First-principles data

LaSb3F12 (P1, No. 1) was studied in r²SCAN+D3, where its net magnetic moment μ equals 0.00 Bohr magnetons per atom.

Within GGA-PBE, Mn2As2O7 (C2, No. 5) is found to have a maximum local magnetic moment of 4.11 μ_B, a spontaneous magnetization of 0.00 T and a magnetic energy difference ΔE = E_other − EFM (lowest-energy other order) of -31 meV per magnetic atom.

Within r²SCAN, Sr2GeTcO6 (Fm-3m, No. 225) is found to have a maximum local magnetic moment of 1.64 μ_B, a spontaneous magnetization of 0.00 T and a magnetic energy difference ΔE = E_other − EFM (lowest-energy other order) of -45 meV per magnetic atom.

Within r²SCAN, Al5PtTi2La (P4mm, No. 99) is found to have a bulk modulus B of 108 GPa.

Within r²SCAN+rVV10, BiMgNa (P4/nmm, No. 129) is found to have a calculated density of 5.01 g/cc, an energy relative to competing phases of -97 meV/atom and an E_coh per atom of 2.35 eV atom⁻¹.

Within HSE06, CdMgBaAs2 (I-4m2, No. 119) is found to have a calculated direct gap Eg^dir of 1.09 eV.

Al2Pd3La (P6mm, No. 183) was studied in r²SCAN, where its V/N equals 18.4 A^3/atom.

TaAg2NaO4 (P2/c, No. 13) was studied in r²SCAN, where its bulk modulus B equals 77 GPa.

Within r²SCAN+rVV10, harmonic, Au2HgSe2 (Cmce, No. 64) is found to have a r2SCAN wavenumber of the lowest Γ-point optical phonon (negative when imaginary) of 8 cm-1, a highest Γ-point phonon frequency without LO-TO splitting (r2SCAN) of 240 cm-1, an ω_min at cell-doubling q-points (r2SCAN, negative if imaginary) of -7 cm-1, a max. imag. phonon freq. (r2SCAN, listed as negative, 0 if none) of -7 cm-1 and an upper limit of the r2SCAN phonon spectrum of 246 cm-1.

LaHSe (P-6m2, No. 187) was studied in r²SCAN+rVV10, where its net magnetic moment μ equals 0.00 Bohr magnetons per atom.

Within r²SCAN+U, FeLiF4 (P-421m, No. 113) is found to have a calculated density of 3.56 g/cc and an energy relative to competing phases of 1 meV/atom.

NH4PBr4 (P-1, No. 2) was studied in r²SCAN+D4, where its calculated density equals 2.87 g/cc and its energy relative to competing phases equals 35 meV/atom.

AgK2Sb (Cmcm, No. 63) was studied in r²SCAN+rVV10, where its V/N equals 33.3 A^3/atom. Experiment gives AgK2Sb (C2221) a volume of 33.97 Å³/atom (diffraction).

SrLi2As2 (I4/mmm, No. 139) was studied in HSE06 with spin-orbit coupling, where its calculated electronic band gap equals 0.21 eV.

CdHg2Te3 (Cmc21, No. 36) was studied in r²SCAN+rVV10, where its calculated density equals 7.14 g/cc, its energy relative to competing phases equals 10 meV/atom and its E_coh per atom equals 1.99 eV atom⁻¹.

Within rev-vdW-DF2, TlKO (C2/m, No. 12) is found to have a calculated density of 6.14 g/cc and an energy relative to competing phases of -79 meV/atom.

Nb2Sc3Li3C4 (R-3m, No. 166) was studied in r²SCAN, where its ΔHf equals -0.53 eV atom⁻¹.

Mn2NiSbO6 (P1, No. 1) was studied in PBE+U, where its maximum local magnetic moment equals 4.09 μ_B, its spontaneous magnetization equals 0.00 T and its magnetic energy difference ΔE = E_other − EFM (lowest-energy other order) equals -15 meV per magnetic atom.

Within r²SCAN, Mn8ScGe4 (P6/mmm, No. 191) is found to have a net magnetic moment μ of 0.52 Bohr magnetons per atom.

Within r²SCAN+rVV10, SnEu3TeI6 (R3m, No. 160) is found to have a maximum local magnetic moment of 6.93 μ_B, a spontaneous magnetization of 0.56 T and a magnetic energy difference ΔE = E_other − EFM (lowest-energy other order) of 2 meV per magnetic atom.

Within r²SCAN, Be3Co3BP2 (P-62m, No. 189) is found to have a ΔHf of -0.16 eV atom⁻¹.

Ir2SrB2 (Fddd, No. 70) was studied in GGA-PBE, where its rigidity modulus equals 67 GPa and its tensile modulus equals 178 GPa.

Al5NiLu3 (P-62m, No. 189) was studied in r²SCAN, where its ΔHf equals -0.59 eV atom⁻¹.

LaNi3 (R-3m) was studied in GGA-PBE, where its calculated density equals 8.46 g/cc, its energy relative to competing phases equals 2 meV/atom, its E_coh per atom equals 4.94 eV atom⁻¹ and its density of states at the Fermi level equals 1.00 per eV per atom.